Calculated properties

VSn4S3Se7 [P3m1], In substituting for Sn (site 2 of 4), 1 in 12 / HSE06+D3(BJ) (remark: doubtful: it includes the strain energy of another functional's geometry) / energy of substitution 0.67 eV
La2Mn2O3Se2 [I4/mmm], (100) surface, 4.0 Å film / hybrid DFT (HSE06) (remark: not the ground state) / calculated energy band gap 2.02 eV; vs measured: bulk La2Mn2O3Se2 (I4/mmm): optical gap 1.38 eV (powder, absorption onset)
AlNbCN [P3m1], (11-20) slab, 9.7 Å slab / hybrid DFT (HSE06) / electronic DOS in a window of about ±0.2 eV centered on the Fermi energy 0.150 states/eV per atom
Sr2Pt3AgGe4 [C222], substitutional In impurity at the Ge site (In_Ge) (site 3 of 3), sublattice concentration 1/12 / MS1 (remark: doubtful: it includes the strain energy of another functional's geometry) / energy of substitution 0.26 eV
TiCo2NiSi5 [P3m1], neutral Si vacancy (V_Si) (site 5 of 5), vs. pure elements, 36 atoms/cell / MACE-MPA-0 (machine-learned potential) / formation enthalpy 2.81 eV
In3AlGa2N5As [Cm] / PET-OMat-S (machine-learned potential) / enthalpy of formation -0.11 eV per atom
FeCoAl2 [P4/mmm], substitutional Ga impurity at the Co site (Ga_Co), sublattice concentration 1/8 / DFT (r2SCAN) (remark: doubtful: it includes the strain energy of another functional's geometry) / energy of substitution 1.35 eV
In6GaP4As3 [Cm], substitutional Sn impurity at the As site (Sn_As) (next to 4 In), sublattice concentration 1/9 / DFT (LDA) (remark: doubtful: it includes the strain energy of another functional's geometry) / energy of substitution 1.38 eV
ScF3 [R-3c], neutral H interstitial (H_i), 32-atom supercell, Sc-rich conditions / DFT (r2SCAN) (remark: doubtful: it includes the strain energy of another functional's geometry) / formation enthalpy 2.28 eV
Si2C [P2/m], neutral C vacancy (V_C) (next to 1 C), cell size N_atoms = 24 / hybrid DFT (HSE06) / electronic DOS in a window of about ±0.4 eV centered on the Fermi energy 0.136 states/eV per atom
NbSn2S4Se2 [C2/m], 2D slab, layer count 3 / HISS (remark: doubtful) / work function φ 5.75 eV
MoMnGaN [P-3m1], neutral antisite Mo on the Mn sublattice (Mo_Mn), vs. pure elements, 32 atoms/cell / DFT (PBEsol) / formation enthalpy 0.56 eV
Ti3In [I4/mmm], (100) surface, 4.0 Å film / DFT (PBEsol) / work function φ 3.81 eV
Na2Li2ZrO4 [C2/m] / MACE-MPA-0+D3(BJ) (machine-learned potential) / GH 39.32 GPa / Hill-averaged Young's modulus 99.32 GPa / ν (Hill average) 0.263 / polycrystalline longitudinal elastic wave velocity vl 6.095 km s⁻¹ / transverse elastic wave velocity in the polycrystal 3.456 km s⁻¹ / Debye temperature derived from elastic moduli 499.0 K
Zn4S3Se [P63mc], Bi substituting for Se, 1 in 6 / DFT (LDA) (remark: doubtful: the k-mesh, or the interpolation on it, may be too coarse) / calculated maximum bandgap in the neighbourhood of the Fermi energy 0.257 eV
CaMgSb2, (100)-oriented film, ~9 Å slab cut parallel to {100} of the tetragonal parent structure, with Cd occupying the outermost Mg sites / hybrid DFT (HSE06) / calculated energy band gap 0.38 eV
Sr-åkermanite (Sr2MgSi2O7) [P-421m], substitutional Lu impurity at the Sr site (Lu_Sr), sublattice concentration 1/8 / DFT (r2SCAN) / lattice parameter a 8.016 angstrom / lattice parameter c 5.091 angstrom / ⟨dNN⟩ (dopant site, 8-fold coordination) 2.447 angstrom / volume change per atom -1.347 %
MnNiP [P4/nmm] / PET-OMat-S (machine-learned potential) / average volume per atom 11.4 Å³ per atom
V4Pt [R-3m], (10-11) slab, 10.5 Å slab / DFT (r2SCAN) / work function φ 3.53 eV
ZrI2Cl [Amm2] / HSE06+D3(BJ) / calculated gap between the highest occupied and lowest unoccupied levels 0.901 eV
T-YTaO4 / DFT (r2SCAN) / median of the optical transition energies 9.259 eV
Ni2InSn [Pmm2], neutral Sn vacancy (V_Sn) (site 2 of 3), cell size N_atoms = 24 / DFT (r2SCAN) / electronic DOS in a window of about ±0.4 eV centered on the Fermi energy 0.513 states/eV per atom
Sb6S4Se2Te3, neutral antisite Sb on the S sublattice (Sb_S) (site 3 of 4) in a sheet, cell size N_atoms = 30 / DFT (LDA) (remark: doubtful) / work function φ 5.15 eV
Pb3Sn2S2Se3 [R3m], (11-20) slab, 4.2 Å slab / hybrid DFT (HSE06) / electron affinity 3.10 eV
Fr6Ga8Sn [Cm], near configuration / vdW-DF2 / calculated gap between the highest occupied and lowest unoccupied levels 0.000 eV
Au3Sn4 [C2/m] / DFT (r2SCAN) / enthalpy of formation -0.10 eV per atom
Pt3Ag5 [R-3m], neutral Ag vacancy (V_Ag) (site 3 of 3), cell size N_atoms = 32 / vdW-DF2 / electronic DOS in a window of about ±0.4 eV centered on the Fermi energy 0.421 states/eV per atom
Pt4NiCuAl9 [Cm], neutral Pt vacancy (site 1 of 4), 45-atom cell / DFT (r2SCAN) / electronic DOS in a window of about ±0.4 eV centered on the Fermi energy 0.420 states/eV per atom
MgRh2Zn3 [P21/m] / DFT (r2SCAN) / average volume per atom 14.1 Å³ per atom
Fe2TlS2 [I4/mmm], neutral H interstitial (H_i), vs. pure elements, 25 atoms/cell / TM (remark: doubtful: it includes the strain energy of another functional's geometry) / formation enthalpy 0.85 eV
Ti4Ni3Ag5Al4 [P-43m] / vdW-DF2 / average volume per atom 16.3 Å³ per atom
AgAuInAlTe4 [C2] / DFT (PBEsol) / average volume per atom 31.2 Å³ per atom